{"formula": "MgCd2Se3", "sg": "P-3m1", "case": "on the lattice of MgCd2S3", "xc": "r2SCAN", "average distance from each atom to its closest neighbor [angstrom]": 2.674, "average distance from the Se site to its 6 nearest neighbors [angstrom]": 2.691}
{"formula": "AgAsN2", "sg": "I-42d", "xc": "AFQMC", "energy of cohesion [eV/atom]": 3.428}
{"formula": "Ba₂AuCu", "sg": "Fm3̄m", "case": "keeping the Ca₂AuCu lattice", "xc": "HSE06", "calculated band gap [eV]": 0.00}
{"formula": "ordered In₁.₅Al₀.₅S₃", "sg": "R3", "xc": "PBEsol+D3", "hole effective mass mh* harmonically averaged over directions [m0]": 0.660}
{"formula": "GaAl₂N₃", "sg": "Immm", "experiment": "GaAl2N3 (alloy, P63mc): band gap 4.87 eV (film, optical transmittance and reflectance)", "xc": "LDA", "calculated direct gap Eg,dir [eV]": 2.765}
{"formula": "Sr₂MgTe₃", "sg": "P3̄m1", "xc": "r2SCAN", "electron band mass [m0]": 0.38}
{"formula": "Cu₃Ag", "sg": "I4/mmm", "xc": "PBEsol", "remark": "doubtful", "c-axis unscreened plasma energy [eV]": 9.010}
{"formula": "MgHfN₂", "sg": "I4₁/amd", "xc": "SG4", "lowest optical phonon frequency at Γ (imaginary shown as negative) [cm-1]": 136.4}